Simulation summary

Crystal	Space group	Case	Method	Remark	Result	observed
aluminum selenide (Al2Se5)	C2/m	under an applied pressure of 1.5 GPa	HSE06+D3	-	theoretical minimum vertical band gap 2.412 eV	-
I4 K1 Sb1	C2/m	-	r²SCAN+D3(BJ)	-	theoretical minimum vertical band gap 1.849 eV	-
Ge1 O2 S2 Sr2	C2/m	-	HSE12s	-	theoretical minimum vertical band gap 3.525 eV	-
lead gallium tantalum oxide (Pb4GaTaO8)	Cmmm	constrained to the Ba4GaTaO8 lattice	HSE06	-	theoretical minimum vertical band gap 2.923 eV; median optical transition energy 6.393 eV	-
ordered Mg0.25Hg0.75S	R3m	-	HSE12	-	theoretical minimum vertical band gap 1.243 eV	-
delafossite silver indium oxide	-	-	BLYP	-	theoretical minimum vertical band gap 1.125 eV	smallest direct gap = 3.0 eV (3-layer polytype, powder, diffuse reflectance)
H1 Se1 Y1	P-6m2	-	r²SCAN	-	theoretical minimum vertical band gap 2.352 eV	-
ordered Sc2S1.5Te1.5	Cm	-	LDA	-	theoretical minimum vertical band gap 0.232 eV	-
Br4 Cl1 Cs2 In1	I4mm	-	CAM-B3LYP	-	theoretical minimum vertical band gap 6.532 eV	-
COSe	R3m	on the lattice of COS	HSE06+D3	-	theoretical minimum vertical band gap 5.292 eV; harmonic mean of the directional hole effective masses 2.285 m₀; G_Hill 4.38 GPa; VRH Young's modulus 11.26 GPa; C11 12.16 GPa; C12 5.19 GPa	-
α-perfluoromethane	C2/c	under an applied pressure of 2 GPa	HSE06+D3	-	theoretical minimum vertical band gap 12.36 eV	-
C4H3BrN2	P21/c	at 3 GPa	optB86b-vdW	-	theoretical minimum vertical band gap 3.010 eV	-
UCdO4	R-3m	-	optB88-vdW	-	theoretical minimum vertical band gap 2.113 eV	-
cesium gold germanide (Cs3AuGe4)	Pmmn	-1% uniaxial strain parallel to [010]	r²SCAN	-	theoretical minimum vertical band gap 1.199 eV	-
ordered AlAs0.75Sb0.25	R3m	+2% uniaxial strain parallel to [0001]	HSEsol	-	theoretical minimum vertical band gap 1.290 eV; harmonic mean of the directional hole effective masses 0.264 m₀	-
Ba6MoWO12	R-3	-1% biaxial strain in the (10-10) plane	r²SCAN	-	theoretical minimum vertical band gap 2.947 eV	-
In2Al6Sb5As3	P3m1	-	HSE06	-	theoretical minimum vertical band gap 0.367 eV; median optical transition energy 4.301 eV	-
ordered Sc0.5Ga2.5BN4	P3m1	-	r²SCANh	-	theoretical minimum vertical band gap 3.380 eV	-
C16H24Cl2N2O4	P-1	(001) in-plane biaxial strain of +2%, no out-of-plane cell relaxation	HISS	-	theoretical minimum vertical band gap 2.962 eV	-
In4Ga2P5As	P3m1	+4.5% uniaxial strain along [1-100], other dimensions held	evGW0@r²SCAN	-	theoretical minimum vertical band gap 0.643 eV	-
Y3Ga5O12	Ia-3d	-	HSE06	-	theoretical minimum vertical band gap 5.357 eV	band gap = 6.6 eV (garnet, 298 K)
carbon bisulfide (CS2)	P42/mnm	under an applied pressure of 0.5 GPa	HISS	-	theoretical minimum vertical band gap 3.991 eV	-
As2 Ba4 S1	Fd-3m	-	HSE06	-	theoretical minimum vertical band gap 1.534 eV	-
C5H4N2O2	P21/m	-	MS0	-	theoretical minimum vertical band gap 3.448 eV	-
As4 Br2 O6 Sr1	I4/mmm	-	HSE06+D3(BJ)	doubtful	theoretical minimum vertical band gap 1.621 eV	-
ordered YGa2Sc0.5Al0.5N4	Amm2	uniaxially strained by -3% along [001], zero transverse strain	HSE06	-	theoretical minimum vertical band gap 3.104 eV; median optical transition energy 7.808 eV	-
F8 Ge1 Sr2	C2/m	-	HSE06	-	theoretical minimum vertical band gap 7.593 eV	-
CSe2	P42/mnm	-	DD-RSH-CAM	-	theoretical minimum vertical band gap 4.545 eV	-
lanthanum copper oxyselenide (LaCuOSe)	P4/nmm	-	HSE06	-	theoretical minimum vertical band gap 2.760 eV; harmonic mean of the directional hole effective masses 0.600 m₀	band gap = 2.8 eV (ZrCuSiAs type); LaCuOSe (P4/nmm): hole mass = 1.6 m_e (film, 1.7e+21 carriers per cm³, Mg-doped, degenerate, Drude analysis with Hall data, free-carrier absorption)
Se2 Te1 Zn1	C2/m	constrained to the HgTeSe2 lattice	rev-vdW-DF2	doubtful: the gap is so narrow that the bands may be crossed or inverted	theoretical minimum vertical band gap 0.130 eV	-
elemental nitrogen (N)	R-3c	-	HSE06+D3(BJ)	-	theoretical minimum vertical band gap 9.460 eV	N2 (Pa-3): optical gap = 8.5 eV (film, 6 K, VUV absorption)
ordered Mg0.25Cd0.25Hg0.5Se	P-1	(010) in-plane biaxial strain of +2.4%, no out-of-plane cell relaxation	PBEsol+D3(BJ)	-	theoretical minimum vertical band gap 1.258 eV	-